At the GGA-PBE level, cubic EuZn (Pm-3m) shows a magnetization M of 0.00 μ_B/atom.
According to optB86b-vdW, ThNTe2 (Cmcm) has a calculated density of 7.97 g/cm3, a ΔE vs. competing phases of 83 meV per atom and a N(E_F) of 0.25 per eV per atom.
At the GGA-PBE level, monoclinic RhRu2Sb3S3 (Pc) shows a theoretical lowest direct bandgap of 0.65 eV.
At the r2SCAN meta-GGA level, monoclinic CuFeO(AsO4) (C2/c) shows a calculated density of 4.82 g/cm3, a ΔE vs. competing phases of 46 meV per atom and an atomisation energy per atom of 4.46 eV/atom.
According to GGA-PBEsol, monoclinic Rb2TlAuS2 (C2/c) has a ΔH_f of -0.69 eV/atom.
According to r2SCAN meta-GGA, hexagonal Mn3ScCr2O9 (P63cm) has a maximum atomic magnetic moment μ_max of 3.07 μ_B, a net magnetization of 0.75 T and an energy by which FM order is favored over the best competing order of -87 meV per magnetic atom.
According to r2SCAN+rVV10, orthorhombic BaLu2Te4 (Cmcm) has a ΔH_f of -1.72 eV/atom.
According to r2SCAN meta-GGA, Ca3PbHgO6 (R-3c) has an electronic dielectric permittivity ε_el (r2SCAN meta-GGA) of 4.55.
According to r2SCAN meta-GGA, hexagonal CrS (P63/mmc) has a maximum atomic magnetic moment μ_max of 3.35 μ_B, a net magnetization of 0.00 T, a spin polarization ratio at the Fermi energy (absolute value) of 0.0 % and an energy by which FM order is favored over the best competing order of -85 meV per magnetic atom. In the lab, CrS (C2/c) shows an ordered moment of 3.4 μB (for Cr, 77 K).
At the HSE06 hybrid DFT level, tetragonal LaOBr (P4/nmm) shows a theoretical lowest direct bandgap of 5.18 eV. Measurements on LaOBr (P4/nmm) find a band gap of 5.35 eV (powder, diffuse reflectance).
At the r2SCAN meta-GGA level, orthorhombic Zr5Nb3Cd3Al3 (Pmm2) shows a volume per atom of 19.4 Å3/atom.
According to GGA-PBE, orthorhombic Zn2NBr (Pnma) has a ΔH_f of -0.37 eV/atom.
According to r2SCAN0, trigonal NaCaY2F9 (P-3) has a magnetization M of 0.00 μ_B/atom.
According to r2SCAN meta-GGA, tetragonal MnSb2O6 (P42/mnm) has a current spin polarization along the optimal direction of 0.0 %, a maximum altermagnetic spin splitting of 0.00 eV, a mean altermagnetic spin-splitting energy ⟨ΔE⟩ of 0.000 eV and an energy of the lowest non-altermagnetic order relative to the lowest altermagnetic order of -4.2 meV per magnetic atom.
At the HSE06 hybrid DFT level, tetragonal RbAuS2 (P4/mbm) shows a theoretical lowest direct bandgap of 2.58 eV.
At the r2SCAN meta-GGA level, Mn3P4 (C2/m) shows a magnetization M of 0.00 μ_B/atom.
According to HSE06 hybrid DFT, K2PbF6 (P-3m1) has a theoretical lowest direct bandgap of 5.54 eV.
At the r2SCAN+rVV10 level, 2H-WTe2 (P63/mmc) shows a calculated density of 9.46 g/cm3, a ΔE vs. competing phases of 30 meV per atom and an atomisation energy per atom of 4.55 eV/atom. When WTe2 (Pmn21) is measured, the density is 9.43 g/cm³.
At the r2SCAN meta-GGA level, LiClO4 (Cmcm) shows an ε_inf of 2.35, a lowest optical phonon frequency at Γ of 97 cm⁻¹ and a maximum phonon frequency ω_max at Γ (with NAC) of 1234 cm⁻¹.
According to HSEsol, spinel MgSc2S4 has a theoretical lowest direct bandgap of 2.53 eV, a calculated density of 2.72 g/cm3 and a ΔE vs. competing phases of -5 meV per atom. In experiments on it, the band gap is 3.0 eV (powder, 300 K, optical).
At the r2SCAN+rVV10 level, orthorhombic Ta2RhIrSn2 (Pmmn) shows a magnetization M of 0.00 μ_B/atom.
According to r2SCAN+rVV10, monoclinic OsSb2Te (C2) has a volume per atom of 25.3 Å3/atom.
According to PBEsol+DMFT at 600 K, paramagnetic, rhombohedral Li4Ni3ScO8 (R-3m) (double counting: following, kelvin: 600) has a DMFT gap in the paramagnetic phase of 0.0 eV, a m*/m_DFT from DMFT of 3.3, a γ_DMFT per f.u. of 113.1 mJ/(mol K²), a maximum persistent local moment μ_loc (one Cartesian component, paramagnetic DMFT) of 1.0 μ_B and a maximum DMFT instantaneous local moment √⟨m_z²⟩ of 1.40 μ_B.
According to r2SCAN meta-GGA, trigonal Sr2MgH6 (P-3m1) has a calculated density of 3.14 g/cm3, a ΔE vs. competing phases of 5 meV per atom and an atomisation energy per atom of 2.69 eV/atom.
At the GGA-PBE level, monoclinic AlSnO2N (Cc) shows a K_0 of 176 GPa.
At the r2SCAN+rVV10 level, hexagonal NaPtSb (P63/mmc) shows a magnetization M of 0.00 μ_B/atom.
At the HSE06 hybrid DFT level, Y2HfO5 (Cmcm) shows a theoretical lowest direct bandgap of 5.96 eV and a calculated density of 5.87 g/cm3.
At the PBE against the same mixture level, cubic Ba2YTaO6 (compare: mixture) shows a PBE energy relative to the mixture of competing phases of -51 meV per atom.
At the r2SCAN meta-GGA level, orthorhombic KLiZrF6 (Immm) shows a volume per atom of 14.4 Å3/atom.
According to r2SCANh, monoclinic ordered LiBr0.75Cl0.25 (Pm) has a volume per atom of 23.8 Å3/atom.
At the r2SCAN meta-GGA level, tetragonal Re2RuAl2 (I4/mmm) shows a ΔH_f of -0.48 eV/atom.
According to r2SCAN meta-GGA, hexagonal GdAuGe (P63mc) has a calculated density of 11.04 g/cm3, a ΔE vs. competing phases of -104 meV per atom, an atomisation energy per atom of 4.66 eV/atom and a N(E_F) of 0.14 per eV per atom.